First-principles data

compound & space group & case & theory & remark & result & experimental value \\
\hline
Pb$_2$HgO$_2$I$_2$ & C2/m, no. 12 & - & HSE06 & - & calculated smallest direct gap 2.861 eV & - \\
HfPt3S8 & P-3m1 & -1.5% biaxial strain in the (0001) plane & LDA & - & calculated smallest direct gap 0.962 eV & - \\
LuCuO2 & R-3m & +1% biaxial strain in the (10-10) plane & HSE06 & - & calculated smallest direct gap 4.114 eV; energy relative to the unstrained cell 2.580 meV/atom; mean in-plane stress, positive in tension 2.781 GPa & - \\
Rb$_2$NaAgTiTe$_4$ & C222, no. 21 & - & DD-r²SCANH & - & calculated smallest direct gap 2.283 eV & - \\
Ba$_2$BiI & R$\bar{3}$m, no. 166 & - & vdW-DF-cx & - & calculated smallest direct gap 1.432 eV & - \\
In2O3 & R-3 & - & r²SCAN+D4 & - & calculated smallest direct gap 1.827 eV & In2O3 (Ia-3): band gap = 2.61 eV \\
AuGeTaO$_5$ & C2/c, no. 15 & - & HSE06 & - & calculated smallest direct gap 3.096 eV & - \\
AgInTe2O8 & C2/m & - & rSCAN & - & calculated smallest direct gap 0.827 eV & - \\
RbTlIn$_2$Cl$_4$ & P2/m, no. 10 & - & SCAN & - & calculated smallest direct gap 2.510 eV & - \\
In$_5$P$_3$As$_2$ & I$\bar{4}$m2, no. 119 & - & TASK & - & calculated smallest direct gap 1.221 eV & In5P3As2 (alloy, F-43m): band gap = 0.93 eV (film, 4 K, photoluminescence) \\
InGaS$_2$ & R3m, no. 160 & under biaxial strain of -3% in the (0001) plane & HSE06+D3(BJ) & - & calculated smallest direct gap 2.701 eV & - \\
MgIn$_2$Te$_4$ & P$\bar{4}$2m, no. 111 & - & MS2 & - & calculated smallest direct gap 1.205 eV & - \\
alpha-SnS & Pnma & +3% biaxial strain in the (100) plane & GW (G0W0 from HSE06) & doubtful: the result may owe much to the strain of another method's geometry & calculated smallest direct gap 1.966 eV & unstrained SnS (orthorhombic layered, Pnma): smallest direct gap = 1.33 eV (single crystal, 300 K, spectroscopic ellipsometry) \\
CaHgBr2 & R-3m & - & HSE06 & - & calculated smallest direct gap 4.146 eV & - \\
Cs2PbBrI3 & Immm & +1.6% biaxial strain in the (001) plane & r2SCAN & - & calculated smallest direct gap 2.310 eV & - \\
CaYAgSe$_3$ & Cmcm, no. 63 & - & HSE06 & - & calculated smallest direct gap 2.381 eV & - \\